Simulation summary

[LDA] Sn3GeO8 (Immm), Ga substituting for Sn (site 2 of 2), 1 in 6: substitution energy = 1.17 eV
[PBE] CoCu₃ (Fm-3m): E_form = 0.21 eV/atom
[PBE+D3(BJ)] YBiTe3 (R3m): calculated min. direct gap = 0.925 eV
[PBE] PtPdSi₂ (P4mm): unit-cell parameter a = 3.424 angstrom, lattice constant c = 4.995 angstrom
[r2SCAN] PdAs₂, (001)-oriented film, about 9 Å thick, with P for the outermost As: electronic DOS in a window of about ±0.2 eV centered on the Fermi energy = 0.260 states/eV per atom
[r2SCAN+rVV10] WHfSe₄ (Cm): electronic DOS in a window of about ±0.2 eV centered on the Fermi energy = 0.456 states/eV per atom
[PBEsol] Sc₃InSi₄O₁₄ (C2) (remark: doubtful): direction-averaged hole mass m_h (harmonic mean) = 2.916 m₀
[PBEsol] HfGa2 (I41/amd), (001) surface, 18.9 Å film: surface energy per unit area = 1.52 J m⁻²
[r2SCAN+rVV10] ordered Sn₀.₅Ge₀.₅Se (Pmc2₁), two-dimensional crystal, 1 layer (remark: doubtful: it includes the strain energy of another functional's geometry): E_form = -0.19 eV/atom
[HSE06] YScInN₃, (010)-oriented film, about 7 Å thick (on the ordered crystal's own axes), with Al for the outermost Y: calculated band gap = 1.74 eV
[r2SCAN] InC (P6₃/mmc) (remark: doubtful: it includes the strain energy of another functional's geometry): E_form = 1.29 eV/atom
[LDA] Ge₃H, two-dimensional crystal, with Br for the outermost H (remark: doubtful: so small a gap may close between the k-points): calculated band gap = 0.03 eV
[PBE+D3(BJ)] HfZrS₂Te₂ (Pm), two-dimensional crystal, 1 layer (remark: doubtful): electronic DOS in a window of about ±0.2 eV centered on the Fermi energy = 0.201 states/eV per atom
[PBE+D3(BJ)] CdZnSeTe (P3m1), neutral Cd-on-Te antisite defect, 36-atom cell: calculated largest E_g near the Fermi energy = 1.032 eV, calculated highest occupied to lowest unoccupied eigenvalue gap = 0.000 eV
[PBEsol] PtPdGe₂ (100) (Pmn2₁), 5.5 Å film: surface energy per unit area = 1.37 J m⁻²
[HSE06@PBE] alpha-GeS, two-dimensional crystal, 2 layers: electron affinity = 3.18 eV; vs observed: GeS (Pnma): electron affinity 4.11 eV (photoemission ionisation energy minus band gap)